| Crystal | Symmetry | System | Theory | Result | experiment |
|---|---|---|---|---|---|
| ordered CdS0.2Se0.8 | #8 | Ga atom occupying a Cd lattice site (Ga_Cd) (site 1 of 5), 1 out of 15 | HSE06 hybrid DFT | calculated largest E_g near the Fermi energy 1.383 eV; calculated ε(lowest unoccupied) − ε(highest occupied) 0.000 eV | - |
| TiLa2MgO6 | #12 | - | HSE06 hybrid DFT | calculated largest E_g near the Fermi energy 5.040 eV; calculated ε(lowest unoccupied) − ε(highest occupied) 5.040 eV | - |
| ordered Cd0.8Zn0.2Se0.4Te0.6 | #5 | As atom occupying a Te lattice site (As_Te) (site 3 of 3), 1 out of 9 | DFT-LDA | calculated largest E_g near the Fermi energy 0.309 eV; calculated ε(lowest unoccupied) − ε(highest occupied) 0.000 eV | - |
| ordered In0.25Ga0.75Se0.875S0.125 | #156 | - | DD-PBE0 | calculated largest E_g near the Fermi energy 1.586 eV; calculated ε(lowest unoccupied) − ε(highest occupied) 1.586 eV | - |
| wurtzite ZnS | P63mc | Cr substituting for Zn, 25% Cr | DD-r2SCANH | calculated largest E_g near the Fermi energy 0.410 eV; calculated ε(lowest unoccupied) − ε(highest occupied) 0.000 eV; total spin moment m_s of the cell 4 Bohr magnetons; highest spin moment of any atom 3.823 Bohr magnetons | undoped ZnS (2H, P63mc): band gap = 3.91 eV (2 K, gap at Gamma) |
| Li2CsH3O3 | #11 | - | HSE06 hybrid DFT | calculated largest E_g near the Fermi energy 5.915 eV; calculated ε(lowest unoccupied) − ε(highest occupied) 5.915 eV | - |
| AuRbI4O12 | #1 | - | HLE16 | calculated largest E_g near the Fermi energy 2.015 eV; calculated ε(lowest unoccupied) − ε(highest occupied) 2.015 eV | AuRbI4O12 (C2): band gap = 2.5 eV |
| AlGa2In3Sb6 | #115 | - | HSE06 hybrid DFT | calculated largest E_g near the Fermi energy 0.593 eV; calculated ε(lowest unoccupied) − ε(highest occupied) 0.593 eV | - |
| CuLaCaTe3 | #63 | neutral native Cu interstitial (Cu_i), supercell size: 36 atoms | HSE06 hybrid DFT | calculated largest E_g near the Fermi energy 1.193 eV; calculated ε(lowest unoccupied) − ε(highest occupied) 0.000 eV | - |
| Cd3PI3 | #6 | As atom occupying a P lattice site (As_P), 1 out of 4 | HSE06 hybrid DFT | calculated largest E_g near the Fermi energy 2.075 eV; calculated ε(lowest unoccupied) − ε(highest occupied) 2.075 eV | - |
| SnCd3Pb4Se8 | #6 | neutral Se vacancy (V_Se) (site 5 of 8), supercell size: 32 atoms | HSE06 hybrid DFT | calculated largest E_g near the Fermi energy 0.816 eV; calculated ε(lowest unoccupied) − ε(highest occupied) 0.816 eV | - |
| cubic trihafnium tetranitride | #220 | - | DFT-LDA | calculated largest E_g near the Fermi energy 0.896 eV; calculated ε(lowest unoccupied) − ε(highest occupied) 0.896 eV | band gap = 1.8 eV (cubic Th3P4 type, nearly direct; spectroscopy combined with theory, soft X-ray spectroscopy) |